First-principles data

TM gives a Sb atom occupying a Si lattice site in SrSiO3 (strontium metasilicate) in Pna21 (1 of 8 replaced) a computed max. energy gap near E_F of 1.897 eV and a computed occupied-unoccupied gap of 0.869 eV.
PBEsol gives ZrGeO4 in I41/a a volume of 10.4 A^3/atom. Measurements on ZrGeO4 (I41/a) find a volume of 10.41 Å³/atom (diffraction).
r2SCAN predicts that neutral interstitial F in NaBaGaF6 in P312 (periodic cell with 27 atoms) has a net spin magnetisation per cell of 1 μ_B and a largest single-site spin moment (m_max) of 0.624 μ_B.
HSE06 predicts that Pb substituting for Si in Nb5Cu4Si4 in I4/m (1 in 12) has a DOS near E_F (about ±0.4 eV) of 0.256 states/eV per atom.
r2SCAN predicts that Tl2TaCl6 in P-3m1 has a crystallographic density D_x of 5.455 g/cm³, a mean nearest-neighbor separation of 2.608 Å, a unit-cell edge length a of 6.969 Å, a lattice constant c of 5.809 Å and an avg. distance from Tl to its 12 NNs of 3.519 Å.
PBEsol gives Mg2Zn3S4O in C2 a low-frequency dielectric constant of 8.6.
TM gives BaLaAu2Zn2 in P-3m1 (remark: doubtful: it includes the strain energy of another functional's geometry) a ΔH_f of -0.48 eV atom⁻¹.
HSE06+D3 gives a sheet of ZrSe2I2 in C2/m (1 layer) an IP of 6.39 eV.
PBEsol predicts that In2GaTe2Se in I4mm has a DOS near E_F (about ±0.4 eV) of 0.429 states/eV per atom.
r2SCAN predicts that FeCo2Ga in P4/mmm has a DOS near E_F (about ±0.4 eV) of 0.565 states/eV per atom, a DOS spin polarization near E_F of -28.91 % and a largest single-site spin moment (m_max) of 2.997 μ_B.
PET-MAD-S 1.6 (machine-learned potential) predicts that neutral interstitial La in LaPd4Al in Cmmm (36-atom supercell, referenced to the pure elements) has a formation energy E_f of 1.80 eV.
PBEsol predicts that Ta2Pd3 in I4/mmm has a ΔH_f of -0.35 eV atom⁻¹.